Calculated properties

[SevenNet-l3i5 (machine-learned potential)] CdMgO4Zn2 (space group Pm): formation energy per atom = -1.6 eV/atom
[PET-OMat-S+D3(BJ) (machine-learned potential)] CsK3Ag4Ti2Te8 (space group Amm2): formation energy per atom = -0.7 eV/atom
[MACE-MPA-0 (machine-learned potential)] AlCdGa3O8Zn (space group Cm): formation energy per atom = -1.9 eV/atom
[PBE+D3(BJ)] NbS4W (space group Cm), nanosheet, 1L: formation energy per atom = -0.9 eV/atom
[PBEsol] Al2CS (space group R3m): formation energy per atom = 0.1 eV/atom
[r²SCAN] Ag2InMg3Sr2 (space group I4mm) (remark: doubtful: it includes the strain energy of another functional's geometry): formation energy per atom = -0.1 eV/atom
[PBEsol] In2Ga3AlAsP5 (space group Cm): formation energy per atom = -0.3 eV/atom
[PBE] Sc5InN6 (space group C2/m): formation energy per atom = -1.5 eV/atom
[WC] LiCuO2 (space group C2/m): formation energy per atom = -1.1 eV/atom
[r²SCAN] Pb3S3SeSn (space group Pm-3m) (remark: doubtful: it includes the strain energy of another functional's geometry): formation energy per atom = -0.6 eV/atom
[PBE] BaO6PbSnTi (space group Pm): formation energy per atom = -2.2 eV/atom
[SevenNet-0 (machine-learned potential)] Mg3O12Si4Zn (space group C2): formation energy per atom = -2.7 eV/atom
[r²SCAN] MoTe8W3 (space group Pm) (remark: doubtful: it includes the strain energy of another functional's geometry): formation energy per atom = -0.1 eV/atom
[PET-OMat-S (machine-learned potential)] CV2 (space group P-3m1): formation energy per atom = -0.5 eV/atom; vs experiment: CV2 (phase not stated): formation enthalpy = -147.5 kJ/mol, or -0.5096 eV/atom (298 K)
[PET-OMat-S (machine-learned potential)] rock-salt BiHo: formation energy per atom = -0.8 eV/atom; vs experiment: formation enthalpy = -224 kJ/mol (powder, 298 K, high-temperature direct synthesis calorimetry)
[PBE+D3(BJ)] NbS6W2 (space group Cm): formation energy per atom = -1.0 eV/atom